Simulation summary

A neutral cadmium vacancy (next to 1 S and 3 Te) in Mg₃Cd₃S₄Te₂ in P3m1, No. 156 (48-atom cell) was studied in PBEsol+D3(BJ) (remark: doubtful), where its computed width of the largest electronic gap close to EF equals 0.313 eV.
Within HSE06, Hg substituting for Zn (4-fold site) in CrZnSF5 in P1 (1 in 4) is found to have a computed width of the largest electronic gap close to EF of 2.801 eV, a computed E_LUMO − E_HOMO of 2.801 eV, a cell spin magnetic moment of 12 μB and a largest local magnetic moment (spin contribution) of 2.576 μB.
Magnesium-site cadmium in magnesium aluminate (MgAl₂O₄) in I4₁/amd, No. 141 (1 in 4) was studied in DSH, where its computed width of the largest electronic gap close to EF equals 7.885 eV and its computed E_LUMO − E_HOMO equals 7.885 eV.
Within r2SCAN, rubidium-site barium (10-fold site) in Rb₅CoTeO₂ in P4/mmm, No. 123 (1 in 20) (remark: doubtful: the moment doesn't fit the electron count, so bands are partly filled on this k-mesh) is found to have a computed width of the largest electronic gap close to EF of 0.490 eV and a computed E_LUMO − E_HOMO of 0.000 eV.
Within HSE06, K8BC7 in C222 (close pair) is found to have a computed width of the largest electronic gap close to EF of 1.465 eV, a computed E_LUMO − E_HOMO of 1.465 eV, a cell spin magnetic moment of 2 μB, a largest local magnetic moment (spin contribution) of 0.292 μB and a defect–defect interaction energy (negative if attractive) of -1.068 eV.
Within DD-r2SCANH, MnZn2WO6 in R3 (remark: not the ground state) is found to have a computed width of the largest electronic gap close to EF of 3.054 eV, a computed E_LUMO − E_HOMO of 3.054 eV and a largest local magnetic moment (spin contribution) of 4.372 μB.
A neutral tin antisite on the tellurium site (next to 2 Ca, 3 Sn and 1 Sr) in SrCaSn₂Te₄ (strontium calcium tin telluride) in P2/m, No. 10 (32-atom cell) was studied in LDA (remark: doubtful: the moment doesn't fit the electron count, so bands are partly filled on this k-mesh), where its computed width of the largest electronic gap close to EF equals 0.936 eV and its computed E_LUMO − E_HOMO equals 0.000 eV.
Sn₆SiO₈ in I-4m2, No. 119 was studied in PBE0, where its computed width of the largest electronic gap close to EF equals 2.888 eV and its computed E_LUMO − E_HOMO equals 2.888 eV.
Within ωB97X, tungsten-site tantalum in K₂WO₃S in P-1, No. 2 (1 in 4) (remark: doubtful) is found to have a computed width of the largest electronic gap close to EF of 7.504 eV.
Within HSE06, SnSb2Te4 in R-3m is found to have a computed width of the largest electronic gap close to EF of 0.528 eV and a computed E_LUMO − E_HOMO of 0.528 eV.
A neutral tellurium vacancy (site 3 of 9) in Bi₂Sb₄Te₉ in P3m1, No. 156 (45-atom cell) was studied in TASK, where its computed width of the largest electronic gap close to EF equals 0.928 eV and its computed E_LUMO − E_HOMO equals 0.928 eV.
Measurements on undoped Zn2GeO4 (R-3) find a band gap of 4.68 eV. Within HSE06, B substituting for Ge in Zn2GeO4 in I41/amd (1 in 4) (remark: doubtful: a hybrid seldom loses a moment, so this one has probably kept a false state from its start) is found to have a computed width of the largest electronic gap close to EF of 3.173 eV, a computed E_LUMO − E_HOMO of 0.000 eV, a cell spin magnetic moment of 0.000 μB and a largest local magnetic moment (spin contribution) of 0.000 μB.
Within HSE06, tin-site chromium in Ba₄PbSn₃O₁₂ (barium lead tin oxide) in Im-3m, No. 229 (1 in 6) (remark: doubtful) is found to have a computed width of the largest electronic gap close to EF of 2.008 eV.
CuAl₂AsSe₂ in I-4m2, No. 119 was studied in GW (G0W0@r2SCAN), where its computed width of the largest electronic gap close to EF equals 1.353 eV and its computed E_LUMO − E_HOMO equals 1.353 eV.
Neutral xenon in an interstitial position in tristrontium dibismuthide (Sr₃Bi₂) in R-3c, No. 167 (30-atom cell) was studied in DSH, where its computed width of the largest electronic gap close to EF equals 1.016 eV and its computed E_LUMO − E_HOMO equals 1.016 eV.
Experimentally, undoped RuAl2 (Fddd) has a band gap of 0.3 eV (polycrystal, 95% dense, Arrhenius fit of resistivity above 500 K). Within PBE0, Tl substituting for Al in RuAl2 in Fddd (25% Tl) is found to have a computed width of the largest electronic gap close to EF of 1.032 eV and a computed E_LUMO − E_HOMO of 1.032 eV.
Aluminum-site gallium in KNaAl₂Si₂ (potassium sodium aluminum silicide) in P4mm, No. 99 (1 in 16) was studied in HSE06, where its computed width of the largest electronic gap close to EF equals 0.308 eV and its computed E_LUMO − E_HOMO equals 0.308 eV.
Within HSE06, sulfur-site phosphorus (site 1 of 2) in a sheet of Zr₃S₅Te (1 in 20) is found to have a computed width of the largest electronic gap close to EF of 1.304 eV and a computed E_LUMO − E_HOMO of 0.000 eV.
A neutral aluminum antisite on the yttrium site (next to 6 O) in YAlCO in R-3m, No. 166 (32-atom cell) was studied in PBEsol, where its computed width of the largest electronic gap close to EF equals 0.407 eV and its computed E_LUMO − E_HOMO equals 0.407 eV.
Within TPSSh, a neutral tellurium antisite on the titanium site in TlCuTiTe₃ (thallium copper titanium telluride) in P-1, No. 2 (36-atom cell) (remark: doubtful) is found to have a computed width of the largest electronic gap close to EF of 0.532 eV and a computed E_LUMO − E_HOMO of 0.532 eV.
BiCrF6 in R-3 was studied in DSH, where its computed width of the largest electronic gap close to EF equals 8.164 eV, its computed E_LUMO − E_HOMO equals 8.164 eV and its largest local magnetic moment (spin contribution) equals 2.921 μB.
Within GW (G0W0@HSE06), a neutral silicon vacancy (3-fold site) in Si₆C₅Ge in C222, No. 21 (48-atom cell) is found to have a computed width of the largest electronic gap close to EF of 1.310 eV and a computed E_LUMO − E_HOMO of 1.310 eV.
ZnInNO in Pmc21 was studied in HSE06, where its computed width of the largest electronic gap close to EF equals 1.101 eV and its computed E_LUMO − E_HOMO equals 1.101 eV.
A neutral nitrogen vacancy (site 6 of 6) in In₂AlN₃ (indium aluminum nitride) in Cm, No. 8 (36-atom cell) was studied in r2SCAN, where its computed width of the largest electronic gap close to EF equals 1.576 eV and its computed E_LUMO − E_HOMO equals 0.000 eV.
CsKNaP (cesium potassium sodium phosphide) in P-3m1, No. 164 was studied in HSE06, where its computed width of the largest electronic gap close to EF equals 0.984 eV and its computed E_LUMO − E_HOMO equals 0.984 eV.
Within mTASK, ScSb₃Se₃Te₃ in Cm, No. 8 is found to have a computed width of the largest electronic gap close to EF of 0.785 eV and a computed E_LUMO − E_HOMO of 0.785 eV.
InGa5AlSb7 in Cm was studied in HSE06, where its computed width of the largest electronic gap close to EF equals 0.618 eV and its computed E_LUMO − E_HOMO equals 0.618 eV.
Within HSE06, ZnBi₂MnO₆ (zinc bismuth manganese oxide) in R3, No. 146 is found to have a computed width of the largest electronic gap close to EF of 2.251 eV, a computed E_LUMO − E_HOMO of 2.251 eV and a largest local magnetic moment (spin contribution) of 2.731 μB.
Cesium-site thallium in cesium calcium bromide (CsCaBr₃) in Cmcm, No. 63 (1 in 6) was studied in vdW-DF3-opt2, where its computed width of the largest electronic gap close to EF equals 4.179 eV and its computed E_LUMO − E_HOMO equals 4.179 eV.
Within r2SCAN, SrGa₄O₇ (strontium gallium oxide) in C2/c, No. 15 is found to have a computed width of the largest electronic gap close to EF of 3.146 eV and a computed E_LUMO − E_HOMO of 3.146 eV.
A neutral aluminum vacancy (site 2 of 6) in Al₆NP₄As in Pm, No. 6 (24-atom cell) was studied in LDA, where its computed width of the largest electronic gap close to EF equals 0.473 eV and its computed E_LUMO − E_HOMO equals 0.000 eV.
A neutral carbon antisite on the gold site in KAuC₂ (potassium gold carbide) in P4/mmm, No. 123 (32-atom cell) was studied in PBEsol, where its computed width of the largest electronic gap close to EF equals 0.764 eV and its computed E_LUMO − E_HOMO equals 0.000 eV.